{"compound": "Nb2Si", "space_group": "Fm-3m, #225", "method": "rev-vdW-DF2", "volume [Å³/atom]": 18.4}
{"compound": "heazlewoodite-type Ni3Se2", "method": "PBE", "resistivity times mean free path, ρλ (along c) [10⁻¹⁶ Ω m²]": 19.16}
{"compound": "Ba3SrTa2O9", "space_group": "P-3m1, #164", "system": "under biaxial strain of +2% in the (11-20) plane, other dimensions fixed", "method": "AM05", "remark": "doubtful", "hole mass (harmonic mean over directions) [m_e]": 1.820}
{"compound": "MgLa2WO6", "space_group": "R-3", "system": "+2.4% biaxial strain in the (11-20) plane", "method": "r²SCAN", "lattice constant c [Å]": 13.18, "density [g/cm³]": 7.562, "mean distance to the nearest neighbour [Å]": 2.106, "shortest distance from Mg to its first shell of neighbours [Å]": 2.066, "longest distance from Mg to its first shell of neighbours [Å]": 2.107, "strain normal to the (11-20) plane [%]": -2.127}
{"compound": "GeTiO4", "space_group": "P6_3, #173", "method": "PBE", "remark": "doubtful", "electron effective mass [m_e]": 3.10}
{"compound": "Hf2SSeTe2", "space_group": "C2/m", "method": "PBE", "volume [Å³/atom]": 28.2}
{"compound": "AgAlTe2", "space_group": "Amm2, #38", "system": "under 2 GPa", "observed": "AgAlTe2 (I-42d) at ambient pressure: volume 29.31 Å³/atom (diffraction)", "method": "LDA", "volume [Å³/atom]": 24.7}
{"compound": "LiFeNO4", "space_group": "Pnma, #62", "method": "rev-vdW-DF2", "remark": "not the ground state; doubtful: the gap is so narrow that the bands may be crossed or inverted", "calculated band gap [eV]": 0.11}
{"compound": "Sn8Ge7C", "space_group": "F-43m, #216", "method": "PBEsol", "density of states within about 0.4 eV of the Fermi level [states/eV per atom]": 0.156, "shear modulus (Hill average) [GPa]": 27.07, "Young's modulus (Hill average) [GPa]": 68.67, "elastic constant C11 [GPa]": 75.54, "elastic constant C12 [GPa]": 36.29, "elastic constant C44 [GPa]": 33.58}
{"compound": "InVN2Cl2", "space_group": "Cm", "method": "LDA", "volume [Å³/atom]": 17.4}
{"compound": "SnSiO4", "space_group": "F-43m", "method": "PET-OMat-S (machine-learned potential)", "volume [Å³/atom]": 22.7}
{"compound": "open-framework Si (Si24)", "observed": "Si (Fd-3m): highest zone-centre phonon 520 cm⁻¹ (Raman scattering)", "method": "LDA", "remark": "without LO-TO splitting", "highest zone-center phonon [cm-1]": 539}